First-principles data

r2SCAN meta-GGA run on PInO3 (Cmc21) finished: static εr = 10.7
HSE06+D3(BJ) run on W2Re2S7Se (P3m1) finished: heat of formation = -0.67 eV per atom
HSE06 hybrid DFT run on CsZn4BiAs2 (P4/mmm), at 2 GPa (remark: doubtful) finished: computed lowest direct bandgap = 0.243 eV
GW (G0W0 from r2SCAN) run on Sb4O2S2TeSe (Cm), -2% uniaxial strain along [010] finished: computed lowest direct bandgap = 1.164 eV
SCAN run on LiCa4B3N6 (Im-3m) finished: mean atomic volume = 12.6 Å3/atom; vs expt.: volume = 12.86 Å³/atom (diffraction)
r2SCAN meta-GGA run on Sc2AlN3 (Immm) finished: mean atomic volume = 10.5 Å3/atom
DFT (PBEsol) run on Y2ZrScP2 (Immm), (001) plane strained biaxially by +1.6%, remaining dimensions unchanged finished: average DOS within approximately ±0.2 eV of the Fermi level = 1.120 states/eV per atom, strain-induced change in total energy = 7.134 meV per atom, ⟨σ∥⟩ (tension positive) = 3.341 GPa
r2SCAN meta-GGA run on MgCdPt2O6 (R3) (remark: doubtful) finished: ε∞ (isotropic average) = 9.383, long-wavelength refractive index n∞ averaged over polarisation directions = 3.063